| Compound | Case | Method | Cell volume per atom [Å³ per atom] | lab value |
|---|---|---|---|---|
| α-NiS | under an applied pressure of 5 GPa | PBEsol | 12.4 | NiS (P63/mmc) at ambient pressure: volume = 13.71 Å³/atom (300 K, diffraction) |